Task: estimate the HSE06 result for YRhO3 (space group Pnma, orthorhombic).
Answer: mean atomic volume 11 Å^3/atom

Q: What does r²SCAN give for BaZn(CO3)F2 (space group P63/m, hexagonal)?
A: The mean atomic volume is 13 Å^3/atom.
Experiment gives it a volume of 12.56 Å³/atom (diffraction).

Task: estimate the r²SCAN result for ZnBeTe2 (space group P-4m2, tetragonal).
Answer: mean atomic volume 26 Å^3/atom

Q: What does r²SCAN give for Y7Ru2Te2 (space group Imm2, orthorhombic)?
A: The mean atomic volume is 27 Å^3/atom.

Task: estimate the r²SCAN+rVV10 result for delta-GaSe (space group P63mc).
Answer: mean atomic volume 25 Å^3/atom
Experimentally, it has a volume of 24.41 Å³/atom (diffraction).

Task: estimate the r²SCAN result for Hf5Ga3 (space group P63/mcm, hexagonal).
Answer: mean atomic volume 19 Å^3/atom
In the lab, it shows a volume of 19.48 Å³/atom (diffraction).

Q: What does r²SCAN give for Y2MnSi2 (space group C2/m, monoclinic)?
A: The mean atomic volume is 20 Å^3/atom.

Q: What does r²SCAN give for Nb10C7 (space group C2/m)?
A: The mean atomic volume is 13 Å^3/atom.

Task: estimate the r²SCAN+rVV10 result for Ga2SiTe (space group P-3m1, trigonal).
Answer: mean atomic volume 26 Å^3/atom

Task: estimate the r²SCAN+rVV10 result for Ba4VN4 (space group P-1, triclinic).
Answer: mean atomic volume 22 Å^3/atom

Q: What does r²SCAN give for CaRh4Zn8 (space group I4/mmm, tetragonal) (spin-paired calculation)?
A: The mean atomic volume is 15 Å^3/atom.

Task: estimate the HSE06 result for Cu2SiS3 (space group Cmc21, orthorhombic).
Answer: mean atomic volume 18 Å^3/atom